Formula	Symmetry	System	Method	Remark	Electron affinity χ [eV]	expt.
La2O9Si3(0001) surface	P63/m	La-terminated, with 3 O beneath, from the bulk band edges	r²SCAN	-	-1.97	-
CrI3Rb(0 0 1) surface	C2/c	I-terminated, with Cr beneath, from the bulk band edges	HSE06	-	4.18	-
Nd3ReO7	Cmcm	(110) surface, ending in 2 O over O, from the bulk band edges	HSE06	4f levels left out	3.30	-
rubidium fluorosulfite(0 0 1) surface	P21/m	terminated by 2 O, with Rb beneath, from the bulk band edges	HSE06	-	1.35	-
CCa5O11Si2(1 0 0) surface	P21/c	O-terminated, with C beneath, from the bulk band edges	r²SCAN	-	1.32	-
BiMoO6Sc(11-24) surface	P-31c	O-terminated, with O and BiScMoO2 beneath, from the bulk band edges	r²SCAN	-	5.13	-
BiZn2VO6	P-1	(001) surface, ending in O (out of VO2) over VO (out of VO2) and O, from the bulk band edges	r²SCAN	-	4.84	-
Ag2O4SiZn(1 0 0) surface	I-4	O-terminated, with O and Ag2ZnSi beneath, from the bulk band edges	r²SCAN	-	5.78	-
rock-salt magnesium sulfide(1 0 0) surface	-	MgS-terminated, with MgS beneath, from the bulk band edges	HSE06	-	2.17	-
cubic strontium titanate(2 1 0) surface	-	terminated by half a plane of SrO, with TiO2 beneath, from the bulk band edges	r²SCAN	-	3.59	SrTiO3 (perovskite, Pm-3m): electron affinity = 4.1 eV (single crystal)
Ag2Cu2O6Te(0 0 1) surface	C2/m	terminated by half a plane of Ag, with 2 O beneath, from the bulk band edges	HSE06	-	2.46	-
yttrium fluoroselenide(1 0 0) surface	P21/m	F-terminated, with Y beneath, from the bulk band edges	r²SCAN	-	3.31	-
Br6Pb2Pd(1 1 1) surface	P21/c	Br-terminated, with Br and Br beneath, from the bulk band edges	r²SCAN+rVV10	-	5.26	-
Cu2LaO4(1 1 1) surface	C2/c	Cu-terminated, with O beneath, from the bulk band edges	r²SCAN	-	4.59	-
Rb5InPb8	R-3m	(01-12) surface, ending in Rb (out of RbPb) over Pb (out of RbPb) and Rb, from the bulk band edges	r²SCAN	-	1.93	-
Ca3PI3	I4132	(100) surface, ending in Ca over CaPI3, from the bulk band edges	HSE06	-	2.42	-